Ag2BrI (C2/m, No. 12), shear strain of +3.6% between the [010] and [100] directions; PBE; computed smallest direct gap: 0.806 eV
β-GaSe; GW (G0W0@PBEsol); computed smallest direct gap: 1.731 eV; vs experimental value: smallest direct gap = 1.97 eV (powder, diffuse reflectance)
Na3SbS3 (R3c, No. 161); r2SCAN+D4; computed smallest direct gap: 2.971 eV
In2SeS (R3m, No. 160), -0.75% equibiaxial strain in (0001); HSE06@PBE; computed smallest direct gap: 1.128 eV
MgZn3O4 (P3m1, No. 156); HSE06@PBE; computed smallest direct gap: 2.981 eV; vs experimental value: MgZn3O4 (alloy, P63mc): band gap = 3.83 eV (film, optical absorption)
c-Zr3N4 (I-43d); HSE06@PBE; computed smallest direct gap: 1.905 eV; vs experimental value: band gap = 1.6 eV (cubic Th3P4 type, direct; spectroscopy combined with theory, soft X-ray spectroscopy)
3C-SiC; WC; computed smallest direct gap: 4.493 eV; vs experimental value: smallest direct gap = 6.0 eV (cubic, 300 K)
ZrSi2O6 (C2, No. 5); HSE03; computed smallest direct gap: 6.759 eV
Al2PAs (Pmn2_1, No. 31), +0.8% equibiaxial strain in (001); HSE06; computed smallest direct gap: 2.354 eV
ScYN2 (P3m1), on the lattice of ScInN2; r2SCAN; computed smallest direct gap: 0.897 eV
wurtzite CdTe (P63mc), at 0.5 GPa; vdW-DF-cx; computed smallest direct gap: 0.859 eV; vs experimental value: CdTe (P63mc): band gap = 1.47 eV (film, UV-Vis absorption)
GeSi4C7 (P-6, No. 174), shear strain of +1.5% between the [11-20] and [1-100] directions; HSE06@PBE; computed smallest direct gap: 0.778 eV
Zn2AsI (R3m, No. 160), +1% equibiaxial strain in (0001); WC; computed smallest direct gap: 0.250 eV
MgZnO2 (P3m1, No. 156); PBEsol; computed smallest direct gap: 1.743 eV; vs experimental value: MgZnO2 (alloy, P63mc): band gap = 4.5 eV (film)
Ga3AlAs4 (P-4m2, No. 115), +1% equibiaxial strain in (001); r2SCAN+D3(BJ); computed smallest direct gap: 1.240 eV; vs experimental value: Ga0.75Al0.25As (alloy, F-43m): band gap = 1.81 eV (film, 300 K, direct, reflectivity)
ScIn2AlO6 (R3), +1% uniaxial strain along [0001]; PBE; computed smallest direct gap: 2.238 eV